Within r2SCAN, the PaB12(11-23) surface [P6_3/mmc, hexagonal] is found to have a surface energy σ of 2.52 J m-2. Within TASK, ZnMg2S3 [Cmc2_1, orthorhombic] is found to have a calculated min. direct gap minus Eg (TASK mGGA) of 0.00 eV. Pd5Si3 [Amm2, orthorhombic] was studied in r2SCAN, where its spin polarization of the current (negative for minority spin) equals 0.00 %, its ħω_p (minimum over directions) equals 3.76 eV, its ħω_p (largest principal component) equals 5.61 eV, its bulk resistivity times mean free path, ρ0λ equals 20.7 10⁻¹⁶ Ω m², its resistivity × electron MFP, best axis equals 14.1 10⁻¹⁶ Ω m² and its ρλ along the worst axis equals 27.9 10⁻¹⁶ Ω m². the Ta3BiO9(010) surface [Pc, monoclinic] was studied in r2SCAN, where its VBM depth below vacuum equals 7.51 eV. Within HSE06, Mg2BN2Cl [P6_3/mmc, hexagonal] (temperature: 300) is found to have a phonon thermal conductivity in the direction of highest conductivity at 300 K from HSE06 Boltzmann transport calculations of 11.47 W m-1 K-1, a HSE06-BTE average κ_lat at 300 K with no isotope scattering of 9.88 W m-1 K-1, a τ_4ph⁻¹/τ_tot⁻¹ for heat-carrying phonons at T = 300 K (HSE06, Boltzmann equation) of 24.5 %, a MFP below which phonons contribute 50% of κ_lat at 300 K (HSE06, BTE) of 10.0 nm, a κ_lat (a axis, 300 K, HSE06 BTE) of 11.47 W m-1 K-1 and a κ_lat along the b axis at 300 K from the phonon Boltzmann equation in HSE06 of 11.47 W m-1 K-1. stage-1 LiC6 was studied in r2SCAN, where its intrinsic resistivity at 300 K equals 3.3 uOhm cm. As measured, LiC6 (P6/mmm) has a resistivity of 3.97 μΩ cm (in the basal plane, 300 K, stage 1). MgSr2H4F2 [I4/mmm, tetragonal] was studied in G₀W₀@r2SCAN, where its onset of fast impact ionization (II) by conduction electrons in one-shot GW equals 9.1 eV, its calculated G0W0 quasiparticle gap used in the ionisation rate calculation equals 2.50 eV, its onset of fast hole impact ionization (II) in one-shot GW equals 16.5 eV and its electron lifetime τ(Ec + 15 eV) from G_0W_0 equals 1.09 fs. InGa3 [Cmcm] (start: r²SCAN) was studied in G₀W₀@r2SCAN, where its G0W0 electron lifetime at 2 eV equals 11.6 fs, its hot-electron inelastic mean free path at 2 eV calculated with G0W0 equals 13.7 nm, its τh at 2 eV (G₀W₀) equals 10.4 fs, its hole λ_inel (2 eV, G₀W₀) equals 11.0 nm and its hot-electron inelastic mean free path at 5 eV calculated with G0W0 equals 2.5 nm. FeLaO3 perovskite [Pnma, orthorhombic] was studied in r2SCAN+U, where its V/N equals 12.2 Å³ per atom. Experiment gives FeLaO3 (Pnma) a volume of 12.10 Å³/atom (50 K, diffraction). Within r2SCAN, the Mg3N2(01-12) surface [R-3c, rhombohedral] is found to have a surface energy σ of 1.39 J m-2. TiSc2O5 [Cmcm, orthorhombic] was studied in r2SCAN, of the electrons alone, at long wavelengths, where its double refraction equals 0.065 and its refr. index equals 2.107. NaCs2SbCl6 double perovskite [Fm-3m, cubic] was studied in r2SCAN, where its ¹²¹Sb Mössbauer quadrupole coupling equals 0.00 mm/s. KTP-type KGaPO4F was studied in HSE06, where its calculated E_gap equals 6.46 eV. Within Ziman's formula (on r2SCAN's electron-phonon coupling, with PBEsol's spin-orbit correction), PtLi2Ge [F-43m, cubic] (spin-orbit: if heavy) is found to have a temperature coefficient of the phonon-limited resistivity at 300 K (r2SCAN, with any spin-orbit correction) of 0.362 % per K. Within r2SCAN+rVV10, Ag2ZnSiS4 [Pc] is found to have a formation energy of -0.61 eV atom⁻¹. CaO2 [Cmce, orthorhombic] (temperature: 600, bands: hse06, doping: 21) was studied in Boltzmann transport at a constant relaxation time (r2SCAN's bands fitted to HSE06's, with spin-orbit coupling), where its Seebeck coefficient at 600 K and an electron concentration of 10²¹ cm⁻³ in the constant relaxation time approximation equals -168 uV/K, its inertial (conductivity) effective mass at 10²¹ electrons/cm³ and 600 K equals 1.82 m₀, its Nv*K* at 600 K for an electron density of 10²¹ cm⁻³ equals 2.8, its power factor S²σ at optimal electron doping at 600 K for a relaxation time of 10 fs equals 43.7 μW/(cm K²), its (S²σ)_max for electron doping along the highest-PF axis (CRTA, τ = 10 fs, T = 600 K) equals 55.9 μW/(cm K²) and its best-to-worst-axis S²σ ratio at 600 K, at the electron concentration that maximises the best-axis S²σ equals 2.1. SeS [P4/nmm] was studied in r2SCAN+rVV10, where its V/N equals 24.7 Å³ per atom. AlCdCuAgSe4 [I-4, tetragonal] was studied in r2SCAN+rVV10, where its shear modulus G equals 13 GPa and its Young's modulus E equals 38 GPa. Within r2SCAN, BiCa6O6 [I4/mmm, tetragonal] is found to have a minimum ħω_p over polarizations of 0.07 eV, a ratio of the two largest principal plasma energies (smaller/larger) of 1, a solar absorptance of a flat surface of 42 %, a T_vis (daylight, 10 nm thick film) of 98 %, a Q_LSP (−ε′/ε″) at 633 nm of 0.53 and an optical reflectivity at a wavelength of 633 nm of 67 %. NbTi2GeC [Cmcm, orthorhombic] (spin-orbit: if heavy) was studied in r2SCAN, where its ρ(300 K) for 8 nm × 8 nm wire (r2SCAN, SOC-corrected where applicable) equals 30.0 uOhm cm. the Ta2ScCaO3N3(01-12) surface [R3, rhombohedral] was studied in r2SCAN, where its surface energy σ equals 1.59 J m-2. Within r2SCAN, Al2NiSc [P4/mmm, tetragonal] (remark: the magnetic order is undecided) is found to have a maximum atomic magnetic moment μ_max of 0.26 μB, a net magnetization of 0.07 T, a Fermi-level spin polarization magnitude of 27 % and a ferromagnetic stabilization energy relative to the lowest competing magnetic order of 0.5 meV per magnetic atom. Within HSE06, InGa2N3 [Cmc21] is found to have a calculated minimum direct energy gap of 2.02 eV. Within r2SCAN, Ga2ZnRh3 [P4/mmm, tetragonal] is found to have a net spin moment of 0.00 Bohr magnetons per atom.